Simulation summary

PET-OMAD-S (machine-learned potential) run on TiCuGaAl [Pmmm] (remark: without LO-TO splitting) finished: highest zone-center phonon = 344 cm-1
GGA-PBEsol run on LiNa2AgI4 [I-42m] finished: computed band gap = 3.0 eV
GGA-PBEsol run on NbRhAu [I4mm] finished: density of states within about 0.2 eV of the Fermi level = 0.651 states/eV per atom, mean Fermi velocity = 3.423 10⁵ m/s, Drude plasma energy (mean over directions) = 4.052 eV, Drude plasma energy (in the basal plane) = 4.203 eV, Drude plasma energy (along c) = 3.732 eV, resistivity times mean free path, ρλ (mean over directions) = 12.96 10⁻¹⁶ Ω m²
GGA-PBEsol run on LaFe₂In₂B [P4/mmm] finished: elastic constant C33 = 185.0 GPa, elastic constant C44 = 89.06 GPa, Poisson's ratio (Hill average) = 0.223, longitudinal speed of sound in a polycrystal = 5.406 km/s, transverse speed of sound in a polycrystal = 3.227 km/s, elastic Debye temperature = 415.9 K
r²SCAN run on TiRhP [F4̄3m] (remark: without LO-TO splitting) finished: highest zone-center phonon = 285 cm-1
HSE run on La2NiSb [Amm2] finished: bulk modulus = 59 GPa
r²SCAN run on TaBiV2O10 [Amm2] (remark: doubtful: two programs disagree under PBEsol) finished: electron effective mass = 2.47 m_e
MS2 run on Ag [Fm-3m] finished: volume = 17 Å³/atom [lab value: volume 17.05 Å³/atom (293 K, diffraction)]
GGA-PBEsol run on AgCo2BO4 [I-42m] (remark: not the ground state; without LO-TO splitting) finished: highest zone-center phonon = 883 cm-1
HSE12 run on BeCd₃TeS₃ [R3m] finished: elastic constant C13 = 41.74 GPa, elastic constant C33 = 108.3 GPa, elastic constant C44 = 21.59 GPa, Poisson's ratio (Hill average) = 0.327, longitudinal speed of sound in a polycrystal = 4.345 km/s, transverse speed of sound in a polycrystal = 2.205 km/s
r²SCAN run on B₆N₂P₂SbAs [P1] finished: volume = 12 Å³/atom
r²SCAN run on CuRh3 [P4/mmm] finished: density = 11.67 g/cm³, mean distance to the nearest neighbour = 2.628 Å, lattice constant a = 2.693 Å, lattice constant c = 7.302 Å, mean distance from the Cu site to its 12 nearest neighbours = 2.643 Å
GGA-PBEsol run on CaCdO₂ [Pnma] finished: formation energy = -2.0 eV/atom
vdW-DF-cx run on Hf₂Ta₃N₄ [P3̄m1], with the lattice vectors of Hf₂Zr₃N₄ finished: density of states within about 0.2 eV of the Fermi level = 0.372 states/eV per atom
DFT-LDA run on InGa2AsSb2 [P3m1], -3.6% biaxial strain in the (0001) plane, other dimensions held finished: density of states within about 0.2 eV of the Fermi level = 0.100 states/eV per atom, energy relative to the unstrained cell = 32.20 meV/atom, mean in-plane stress, positive in tension = -5.499 GPa
GGA-PBEsol run on Zr₂Co₂FeNi [C2/m] finished: lowest optical phonon at the zone centre (negative if imaginary) = 121.8 cm⁻¹
LAK run on Hg₃PI₃ [Pm] (remark: doubtful: it includes the strain energy of another functional's geometry) finished: formation energy = -0.2 eV/atom
SevenNet-l3i5 (machine-learned potential) run on SnSe2O6 [P21/c], -2.4% biaxial strain in the (100) plane finished: lowest optical phonon at the zone centre (negative if imaginary) = 35.32 cm⁻¹
DFT-LDA run on stishovite (SiO2) [P42/mnm] finished: volume = 8 Å³/atom [lab value: volume 7.76 Å³/atom (diffraction)]
HSE run on Hf₂Zr₂CN₃ [P3m1] finished: computed band gap = 0.0 eV
MACE-MPA-0 (machine-learned potential) run on Ti₂Mo₂N₃ [C2/m] (remark: without LO-TO splitting) finished: highest zone-center phonon = 493 cm-1
r²SCAN run on Ag₂NiSi [P6₃/mmc] finished: formation energy = 0.1 eV/atom
PET-MAD-S 1.6 (machine-learned potential) run on ordered Mg₀.₇₅Zn₀.₂₅O [Pm3̄m], (001) in-plane biaxial strain of +2% finished: energy relative to the unstrained cell = 6.831 meV/atom, mean in-plane stress, positive in tension = 5.526 GPa
vdW-DF-cx run on CsAuSe3 [C2/c] finished: computed smallest direct gap = 1.064 eV
rigid-ion Morse (force field) run on high-pressure clinoenstatite (magnesium metasilicate), (001) in-plane biaxial strain of -0.75% (remark: without LO-TO splitting) finished: highest zone-center phonon = 1006 cm-1 [lab value: unstrained MgSiO3 (R-3): highest zone-centre phonon 802 cm⁻¹ (powder, 293 K, Raman spectroscopy)]
GGA-PBEsol run on B₂NP [I4̄2d], at 1.5 gigapascals (remark: without LO-TO splitting) finished: highest zone-center phonon = 930 cm-1
Stillinger-Weber (force field) run on Cd2HgZn3Se6 [P3m1] finished: lowest optical phonon at the zone centre (negative if imaginary) = 27.43 cm⁻¹
r2SCAN+rVV10 run on BaSrCaFeS₆ [F4̄3m] finished: magnetic moment = 0.4 μB/atom
rVV10 run on Ar (argon) [Pm3̄n], at 3 gigapascals finished: computed band gap = 8.3 eV [lab value: Ar (Fm-3m) at ambient pressure: band gap 14.15 eV]
r²SCAN run on GeGa₂O₄ [Ama2], (010) in-plane biaxial strain of +2% (remark: without LO-TO splitting) finished: highest zone-center phonon = 877 cm-1
r²SCAN run on SrZnO2 [P3121] finished: static dielectric constant = 14
GGA-PBEsol run on BaYTe₂F [P4/mmm] finished: electron effective mass = 0.22 m_e